HISS gives a (112̄0) slab of InVSe₂ in P6̄m2 (film thickness 8.2 Å) a calculated E_gap of 0.0 eV.
r2SCAN-L gives substitutional tungsten on the niobium site in TaNbN in P3̄m1 (substituted fraction x = 1/8) a D(E) averaged from about 0.4 eV below to about 0.4 eV above EF of 0.463 states/eV per atom.
PET-OMat-S (machine-learned potential) predicts that a neutral lead-site vacancy in MgPbSnS₃ in P3m1 (supercell size: 24 atoms, reference: pure elements) has an E_form of 1.0 eV.
N12-SX predicts that a (112̄0) slab of MgCd₃STe₃ in P3m1 (film thickness 6.7 Å) has an electron affinity (EA) of 3.0 eV.
CHGNet 0.3.0 (machine-learned potential) predicts that Sr2V2O7 in C2/m has an average volume per atom of 17 A^3/atom. As measured, Sr2V2O7 (P41) has a volume of 14.50 Å³/atom (diffraction).
GGA-PBEsol gives substitutional hafnium on the titanium site in Ti₂IrRhNi₂Al₂ in P4̄m2 (substituted fraction x = 1/8) a substitution energy E_sub of 0.1 eV.
r2SCAN+rVV10 predicts that a neutral Al vacancy (next to 1 P and 3 Sb) in In3Al2P4Sb in Cm (30-atom cell, from the pure elements) has an E_form of 2.8 eV.
r²SCAN gives a (112̄0) slab of Hf₂PbC MAX phase (film thickness 8.3 Å) a workfunction of 3.7 eV.
GGA-PBEsol gives a neutral O vacancy (next to 2 Hf and 1 Nb) in HfNbO4 in P-421m (24-atom cell, from the pure elements) an E_form of 6.1 eV.
PET-OMAD-S (machine-learned potential) gives Ag4Hg2Ge2PS7 in Imm2 (close pair) a pair association energy (negative favors association) of 0.235 eV.
MS-PBEl predicts that CaPdBi in F4̄3m (remark: doubtful: it includes the strain energy of another functional's geometry) has an E_f of -0.7 eV atom⁻¹.
TM gives substitutional gallium on the nickel site in PdNiGe in P4/nmm (dopant: Ga, 25%) a D(E) averaged from about 0.4 eV below to about 0.4 eV above EF of 0.541 states/eV per atom.
PET-OMat-S (machine-learned potential) predicts that a (112̄0) slab of HgZn₂Te₃ in P3m1 (film thickness 6.6 Å) has a γ_surf of 0.2 J/m^2.
GGA-PBEsol predicts that Nb2FeZn in Cmmm has a calculated E_gap of 0.0 eV.
r²SCAN predicts that substitutional aluminum on the gallium site in Au₂Ga₂Sn in P6₃/mmc (substituted fraction x = 1/12) has a substitution energy E_sub of -0.3 eV.
N12 gives substitutional zinc on the gallium site in GaAl₂BN₄ in I4̄ (substituted fraction x = 1/5) a calculated largest eigenvalue gap in the neighborhood of the Fermi level of 3.078 eV and a calculated energy gap between occupied and unoccupied states of 0.000 eV.